First-principles data

Q: What does DFT (r2SCAN) give for Sr4ZrN4 [P21/c] (no spin)?
A: The volume is 19.7 Å³/atom.

Q: What does r2SCAN+U give for Cu2RhO2F [P21/m]?
A: The density is 6.32 g/cm³ and the energy above competing phases is 50 meV/atom.

As measured, CrVO4 (Cmcm) has a volume of 11.38 Å³/atom (diffraction).
Task: estimate the r2SCAN+U result for orthorhombic CrVO4 (chromium(III) vanadate) [Cmm2].
Answer: volume 9.9 Å³/atom

Task: estimate the DFT (r2SCAN) result for hexagonal Y4GeN3 [P6_3/mmc].
Answer: bulk modulus 133 GPa

Task: estimate the r2SCAN+rVV10 result for IrSiTe [P21/c] (no spin).
Answer: density 10.00 g/cm³ and cohesive energy 5.52 eV/atom

As measured, Cs(O2)2Cl (Pnma) has a density of 3.327 g/cm³ (298 K).
Task: estimate the DFT (r2SCAN) result for tetragonal Cs(O2)2Cl [I4/mmm].
Answer: density 2.53 g/cm³, energy above competing phases 41 meV/atom and cohesive energy 2.95 eV/atom

Task: estimate the r2SCAN+rVV10 result for TlCaCd4O(OH)6F5 [Pm].
Answer: bulk modulus 89 GPa

Q: What does r2SCAN+rVV10 give for orthorhombic Sn3O5 [Pbca]?
A: The volume is 13.9 Å³/atom.

Task: estimate the r2SCAN+rVV10 result for tetragonal Ag2Zn3SiAs4 [I4_1/a].
Answer: net magnetic moment 0.00 μB/atom

Task: estimate the DFT (r2SCAN) result for tetragonal InNb3O6 [P4/mmm].
Answer: volume 13.6 Å³/atom

Task: estimate the r2SCAN+U result for Sr2LaMnGeF5 [P63mc].
Answer: density 4.81 g/cm³ and energy above competing phases 95 meV/atom

Q: What does DFT (r2SCAN) give for rhombohedral HgGaTe2 [R-3m]?
A: The volume is 26.6 Å³/atom.

Q: What does r2SCAN+rVV10 give for hexagonal BaAuP [P6_3/mmc]?
A: The net magnetic moment is 0.00 μB/atom.

Task: estimate the DFT (r2SCAN) result for ZnScO [P3] (remark: the magnetic order is undecided).
Answer: largest atomic moment 0.22 μB, magnetisation 0.01 T, size of the spin polarisation at Fermi level 11 % and lead of parallel spins over the best other order 0.0 meV per magnetic atom

Measurements on CoO2H (P63/mmc) find a volume of 7.77 Å³/atom (diffraction).
Task: estimate the the RPA on the volume (on r2SCAN's orbitals) result for CoO2H [Pbcn].
Answer: volume by the RPA 6.92 Å³ per atom

Task: estimate the DFT (r2SCAN) result for tetragonal PdTi2O6 [P4_2/mnm] (NSP calculation).
Answer: formation energy -2.34 eV/atom